Computed values

| crystal | symmetry | system | functional | remark | result | experiment |
|---|---|---|---|---|---|---|
| Gd2CO | I4_1/amd | - | r²SCAN | - | density 8.93 g/cm³; cohesive energy 6.44 eV/atom; states at Fermi level 0.076 per eV per atom | - |
| BaAu2Ge2 | I4/mmm | - | PBEsol with the coupling to phonons | - | Sommerfeld coefficient γ 7.65 mJ/(mol K²) | - |
| HfTiRh2Sb2 | I-42d | - | HSE06 | - | calculated least direct gap 1.47 eV | - |
| MnPdO4 | I4_1md | - | r²SCAN | - | volume 9.9 Å³ per atom | - |
| SrCaFeF6 | Imm2 | - | PBEsol+U+V (U and V by linear response) | - | largest moment of an atom by PBEsol+U+V 3.59 μB | - |
| cesium hexafluorobismuthate (CsBiF6) | Fm-3m | - | HSE06 | - | calculated band gap 5.67 eV | - |
| Si6P3H11 | P1 | - | r²SCAN | - | formation energy -0.03 eV per atom | - |
| SrZn2As2 | I4/mmm | - | r²SCAN | - | density 5.62 g/cm³; energy above competing phases 78 meV/atom; cohesive energy 2.83 eV/atom | - |
| ThSnTe | I4/mmm | - | PBE | - | volume 29.9 Å³ per atom | - |
| Y2Pd3Ge | P63/mmc | - | a learned potential, which relaxed it where DFT didn't | - | volume, as a learned potential alone relaxes it 18.15 Å³ per atom; formation energy, as a learned potential alone relaxes it -0.923 eV per atom; energy above rivals, as a learned potential alone relaxes it 97 meV per atom | - |
| LiMg2Ir3 | P-62m | - | r²SCAN | - | volume 14.3 Å³ per atom | - |
| Cs4K2Ni2O7 | C2/m | - | r²SCAN | - | net magnetic moment 0.00 μB per atom | - |
| Ba5Al16S29 | P1 | - | HSEsol | - | calculated least direct gap 3.67 eV; density 3.01 g/cm³; energy above competing phases 43 meV/atom | - |
| CrSbF8 | C2/m | - | r2SCAN+U | - | formation energy -2.64 eV per atom | - |
| Ag2FeSnSe4 | I-42m | - | r²SCAN | - | largest atomic moment 3.32 μB; magnetisation 0.00 T; lead of parallel spins over the best other order -17 meV per magnetic atom | - |
| YbGa | Pm-3m | - | r²SCAN | - | volume 22.6 Å³ per atom | YbGa (P4/mmm): volume 22.97 Å³/atom (diffraction) |
| DyPtSi | Pnma | - | r²SCAN | the crystal is unstable | energy given off on taking up O2 10.46 eV per molecule | - |
| Mg7Ag | Fm-3m | - | r²SCAN | - | volume 21.3 Å³ per atom | - |
| LaOS | Cmce | - | r²SCAN | - | net magnetic moment 0.00 μB per atom | - |
| K2Fe3U2O10 | P1 | - | r2SCAN+U | - | formation energy -2.44 eV per atom | - |
| AlAsO3 | R-3 | orbitals: Al As O | r²SCAN | - | share of O p at the top of a free layer's filled states 65 %; share of Al s at the bottom of a free layer's empty states 0.0 %; share of Al p at the bottom of a free layer's empty states 3 %; share of As s at the bottom of a free layer's empty states 0.0 %; share of As p at the bottom of a free layer's empty states 61 %; share of O s at the bottom of a free layer's empty states 11 % | - |
| Zr6CuSn | Fm-3m | - | r²SCAN | - | volume 21.1 Å³ per atom | - |
| AgLuS2 | I4_1md | - | HSE06 | - | calculated band gap 1.90 eV | - |
| PrMnCo4 | P6_3/mmc | - | r²SCAN | 4f moments left out | net magnetic moment 1.59 μB per atom | - |